MGGAC gives hexagonal CsNiF3 [P63/mmc] (spins alternating (0001) planes) a largest atomic spin magnetic moment of 1.771 μ_B. In the lab, CsNiF3 (P63/mmc) shows an ordered moment of 2.26 μB (for Ni, neutron diffraction).

DFT-r2SCAN gives NaHoS2 [No. 166] (remark: not the ground state) a largest atomic spin magnetic moment of 3.962 μ_B.

MS0 predicts that W2MoVTe8 [No. 156] (ε_biax = +1.5% in the (0001) plane, all other strains zero) has a largest atomic spin magnetic moment of 1.190 μ_B.

PBE+U gives Gd3Cu8Ga4 [No. 186] a largest atomic spin magnetic moment of 6.990 μ_B.